Calculated properties

Q: What does PBE give for Al2GaInO6 (space group R3) ((0001) plane strained biaxially by +3%)?
A: The computed smallest direct gap is 2.529 eV.

Q: What does PBEsol give for BrClH2Sr2 (space group P4mm) (8 GPa)?
A: The lattice constant a is 3.962 Å, the lattice constant c is 6.590 Å, the density is 4.697 g/cm³, the mean distance to the nearest neighbour is 2.564 Å, the shortest distance from H to its first shell of neighbours is 2.357 Å and the longest distance from H to its first shell of neighbours is 2.364 Å.

Q: What does PBEsol give for CdSe2Zn (space group R3m)?
A: The formation energy is -0.6 eV per atom.

Q: What does LDA give for As4B3In (space group P-43m)?
A: The lowest optical phonon at the zone centre (negative if imaginary) is 90.71 cm⁻¹.

Task: estimate the PET-OMat-S (machine-learned potential) result for fcc potassium.
Answer: volume 74 Å³ per atom
Measurements on K (Im-3m) find a volume of 71.77 Å³/atom (66 K, diffraction).

Task: estimate the HSE06 result for Cd3SeTe2 (space group Imm2).
Answer: computed smallest direct gap 1.440 eV

Q: What does r²SCAN+rVV10 give for In6O (space group R-3m)?
A: The density of states within about 0.4 eV of the Fermi level is 0.296 states/eV per atom.

Task: estimate the PET-OMAD-S (machine-learned potential) result for Al4P3As (space group Amm2).
Answer: volume 21 Å³ per atom

Task: estimate the LDA result for PbSe2Sn (space group R-3m).
Answer: density 7.594 g/cm³, mean distance to the nearest neighbour 2.964 Å, lattice constant a 4.212 Å, lattice constant c 20.66 Å and mean distance from the Se site to its 6 nearest neighbours 2.980 Å

Q: What does PBEsol give for KLaHf2Se6 (space group P4/mmm)?
A: The lowest optical phonon at the zone centre (negative if imaginary) is -83.07 cm⁻¹.

Task: estimate the PBEsol result for Ti2SiGe (space group P-6m2).
Answer: mean Fermi velocity 3.059 10⁵ m/s

Task: estimate the PBEsol result for CdPbSSe (space group Pmm2) (remark: doubtful).
Answer: electron effective mass 0.43 electron masses

Task: estimate the r2SCAN result for BiNaTe2 (space group R-3m).
Answer: formation energy -0.6 eV per atom

Q: What does PBE+D3(BJ) give for In3GaSe2S2 (space group P3m1) (at 6 GPa) (remark: without LO-TO splitting)?
A: The highest zone-center phonon is 312 cm⁻¹.

Task: estimate the PBE result for beta-gallium nitride (uniaxially strained by +2.4% along [001]).
Answer: lowest optical phonon at the zone centre (negative if imaginary) 503.9 cm⁻¹

Q: What does PBEsol give for inverse perovskite AlNSc3 (same cell size and shape as Sc3InN)?
A: The mean distance to the nearest neighbour is 2.393 Å and the mean distance from the Al site to its 12 nearest neighbours is 3.125 Å.